{"compound": "triclinic Hg4As3P5", "space_group": "P1, #1", "method": "PET-OMat-S+D3(BJ) (machine-learned potential)", "remark": "without LO-TO splitting", "ω_max(Γ) [cm-1]": 438}
{"compound": "Li3N", "space_group": "Cmcm", "method": "PBEsol", "ΔEf [eV per atom]": -0.43, "experiment": "Li3N (P6/mmm): formation enthalpy = -166.1 kJ/mol (powder, high-temperature oxide melt drop solution calorimetry)"}
{"compound": "C14H10Br2", "space_group": "P21/c", "system": "at 0.5 GPa", "method": "HSE06+D3", "cell volume per atom [A^3/atom]": 11.1, "experiment": "C14H10Br2 (P21/c) at ambient pressure: volume = 11.83 Å³/atom (293 K, diffraction)"}
{"compound": "tetragonal Pb4SnS3Se2", "space_group": "I4/mmm, #139", "method": "N12", "remark": "doubtful: the gap is so narrow that the bands may be inverted", "electron effective mass m* [m_0]": 0.14}
{"compound": "orthorhombic NaS", "space_group": "Cmce, #64", "method": "vdW-DF-cx", "electron effective mass m* [m_0]": 0.63}
{"compound": "C15 CaNi2", "space_group": "Fd-3m, #227", "method": "r2SCAN", "cell volume per atom [A^3/atom]": 15.0}
{"compound": "CsTaF6", "space_group": "R-3m", "method": "r2SCAN", "median energy of optical excitations [eV]": 13.09}
{"compound": "cubic SnHg3S4", "space_group": "P-43m, #215", "system": "under biaxial strain of +1% in the (001) plane", "method": "v2-sregTM", "remark": "doubtful", "directional harmonic mean hole mass ⟨1/mh*⟩⁻¹ [m_0]": 1.054}
{"compound": "tetragonal MgHg2Be2Te5", "space_group": "I-4m2, #119", "method": "PET-OMat-S (machine-learned potential)", "elastic modulus C44 [GPa]": 22.22, "Poisson's ratio νH in the Hill approximation": 0.312, "polycrystalline longitudinal sound velocity [km/s]": 3.304, "shear sound speed (polycrystalline) [km/s]": 1.728, "Debye temperature from elastic constants [K]": 184.8}
{"compound": "SrClI", "space_group": "C2/m", "system": "on the lattice of CaClI", "method": "HSE06+D3(BJ)", "computed Eg^dir [eV]": 5.044}
{"compound": "tetragonal LaCoAuGa2", "space_group": "P4/nmm, #129", "method": "optPBE-vdW", "cell volume per atom [A^3/atom]": 19.6}
{"compound": "CsScS2", "space_group": "R-3m", "method": "LAK", "ΔEf [eV per atom]": -2.00}
{"compound": "rhombohedral K3AlF6", "space_group": "R-3, #148", "method": "r2SCAN", "cell volume per atom [A^3/atom]": 15.4}
{"compound": "monoclinic C13H10N4O5", "space_group": "C2, #5", "system": "under biaxial strain of -1.5% in the (010) plane", "method": "HSE06+D3", "longest C–neighbour distance in the first coordination sphere [Å]": 1.453, "strain along the (010) plane normal [%]": 1.171}
{"compound": "orthorhombic IrAlO4", "space_group": "Cmmm, #65", "method": "MACE-MPA-0 (machine-learned potential)", "cell volume per atom [A^3/atom]": 10.2}
{"compound": "monoclinic CO2", "space_group": "C2/m, #12", "method": "rVV10", "computed energy gap [eV]": 6.31}
{"compound": "trigonal ZnHg2STe2", "space_group": "P3m1, #156", "method": "vdW-DF-cx", "cell volume per atom [A^3/atom]": 30.1}
{"compound": "rhombohedral CsCuF6", "space_group": "R-3, #148", "system": "(10-10) plane strained biaxially by +1.5%, remaining dimensions unchanged", "method": "HSE06", "computed Eg^dir [eV]": 2.950, "energy relative to the unstrained structure [meV per atom]": 0.675, "avg. in-plane stress (+ = tension) [GPa]": 0.406}
{"compound": "monoclinic BaPdGa", "space_group": "P21/c, #14", "method": "r2SCAN", "ΔEf [eV per atom]": -0.70}
{"compound": "tetragonal C", "space_group": "I4/mmm, #139", "method": "HSE06+D3(BJ)", "cell volume per atom [A^3/atom]": 7.0, "experiment": "C (Fd-3m): volume = 5.67 Å³/atom (313 K, diffraction)"}
{"compound": "trigonal CaZn2Bi2", "space_group": "P-3m1, #164", "method": "BEEF-vdW", "density of states N(E) averaged over approximately EF ± 0.2 eV [states/eV per atom]": 0.087}
{"compound": "SrSi4O9", "space_group": "C2", "method": "HISS", "remark": "doubtful", "directional harmonic mean hole mass ⟨1/mh*⟩⁻¹ [m_0]": 2.057}
{"compound": "orthorhombic Ge2SnSiO8", "space_group": "Pmmm, #47", "system": "+1% [001] uniaxial strain", "method": "rigid-ion Morse (force field)", "energy relative to the unstrained structure [meV per atom]": 1.412, "tension-positive uniaxial stress [GPa]": 4.588}
{"compound": "trigonal Ti2ZrSe2Te4", "space_group": "P3m1, #156", "system": "(0001) plane strained biaxially by +1.6%, remaining dimensions unchanged", "method": "LDA", "computed energy gap [eV]": 0.00}